Calculations on a nanosheet of Nb2Sn3S10 (C2/m) (1 layer) with HSE06+D3(BJ) yield a VBM depth below vacuum of 5.9 eV.
Calculations on WMoRu5Ag (Amm2) with BEEF-vdW yield a DOS near EF (about ±0.4 eV) of 0.801 states/eV per atom.
With HSE06 hybrid DFT, we obtain for a potassium-for-strontium substitution (site 3 of 3) in Sr3CaFe4O12 (Amm2) (1 in 6) a DOS near EF (about ±0.4 eV) of 0.070 states/eV per atom, a spin polarization ratio near the Fermi energy of 93.36 % and a maximum spin magnetic moment on a single atom of 3.543 Bohr magnetons.
Calculations on Pt5Cu4(100) surface (I4/mmm) (16.1 Å film) with DFT (PBEsol) yield a work function φ of 5.0 eV.
With DFT-LDA, we obtain for HfNiGe2(100) surface (Pmn2_1) (7.8 Å film) a DOS near EF (about ±0.2 eV) of 0.580 states/eV per atom.
With r2SCAN meta-GGA, we obtain for CuRhF6 (P-31c) a formation enthalpy of -1.8 eV per atom.
Calculations on TaNi2Si2 (Fmmm) with DFT-LDA yield a DOS near EF (about ±0.4 eV) of 0.498 states/eV per atom.
With HSE06 hybrid DFT, we obtain for a (001)-oriented film of NbRh (about 11 Å thick, with V for the outermost Nb) a DOS near EF (about ±0.2 eV) of 0.507 states/eV per atom, a spin polarization ratio near the Fermi energy of 14.39 % and a maximum spin magnetic moment on a single atom of 2.290 Bohr magnetons.
With DFT-LDA, we obtain for CsAlH2 (Cmcm) (remark: doubtful) an average electron effective mass of 0.28 mₑ.
With MEAM (force field), we obtain for VPd3 (P63/mmc) a Voigt–Reuss–Hill shear modulus of 64.05 GPa, an E_Hill of 175.2 GPa, an elastic stiffness coefficient c11 of 320.0 GPa, an elastic stiffness coefficient c12 of 188.1 GPa, an elastic stiffness coefficient c13 of 156.6 GPa and an elastic stiffness coefficient c33 of 340.9 GPa. In experiments on VPd3 (I4/mmm), the shear modulus is 75.5 GPa (ultrasonic sound velocities at 10 MHz).
With PET-OMAD-S (machine-learned potential), we obtain for Sn6Te3Se2 (C2/m) (remark: doubtful: the cell and its end members may not have kept one structure) an energy of mixing ΔE_mix (reference states: Sn6Se5 and Sn6Te5, both in space group C2/m) of -7.605 meV atom⁻¹.
Calculations on an indium-for-zinc substitution in BaSrPd2Zn2 (P-3m1) (1 in 8) with BEEF-vdW yield a DOS near EF (about ±0.4 eV) of 0.449 states/eV per atom.
With r2SCAN meta-GGA, we obtain for Co2Ni3Cu(0001) surface (P-3m1) (18.2 Å film) a mean NN distance of 2.450 Å, a film thickness (nucleus to nucleus) of 16.40 Å and a shortest interatomic distance d_min of 2.431 Å.
With DFT (PBEsol), we obtain for Cs2RbNbOF5 (I4mm) (remark: doubtful: the average over energy may be far from the value at the Fermi level itself, and can even change the other way) a DOS near EF (about ±0.2 eV) of 0.547 states/eV per atom.
Calculations on Hf2CoAl8 (P4/mmm) with HSE06 hybrid DFT yield a DOS near EF (about ±0.4 eV) of 0.302 states/eV per atom.
Calculations on L-LiTa3O8 with r2SCAN meta-GGA yield a mean high-frequency relative permittivity of 4.692 and a zero-frequency electronic refractive index (directional average) of 2.166.
Calculations on a neutral Te interstitial in GeSb2Te4 (Pbam) (28-atom cell) with optB88-vdW yield a theoretical ε(lowest unoccupied) − ε(highest occupied) of 0.000 eV.
Calculations on an iron-for-copper substitution in Zr3NiCu2Al3 (P31m) (1 in 6) with DFT (PBEsol) yield an energy of substitution of 0.0 eV.
Calculations on neutral antisite vanadium on the scandium sublattice in ScVF6 (Fm-3m) (32-atom cell) with r2SCAN meta-GGA yield a cell spin magnetic moment of 10 Bohr magnetons and a maximum spin magnetic moment on a single atom of 1.861 Bohr magnetons.
With PET-OMat-S (machine-learned potential), we obtain for neutral antisite iridium on the vanadium sublattice (site 1 of 3) in V7Ir (I4/mmm) (32-atom cell, V-rich) an energy of formation of 1.3 eV.
With DFT (PBEsol), we obtain for MnCo2Ga3(110) surface (P4/mmm) (7.8 Å film) a surface energy γ of 1.8 J m⁻².
With HSE06 hybrid DFT, we obtain for marcasite-type RuN2(001) surface (4.0 Å film) a surface energy γ of 1.7 J m⁻².
Calculations on the neutral aluminum self-interstitial in Ba2ZnAl7 (P-4m2) (40-atom cell, from the pure elements) with BLYP (remark: doubtful: it includes the strain energy of another functional's geometry) yield an energy of formation of 1.7 eV.
Calculations on Cl substituting for S (3-fold site) in MgTi4S8 (R-3m) (1 in 32) with r2SCAN meta-GGA yield a lattice parameter along the a axis of 6.850 Å, a lattice parameter c of 18.49 Å, an average distance from the dopant site to its 3 nearest neighbors of 2.600 Å and a relative change in volume per atom of 0.142 %.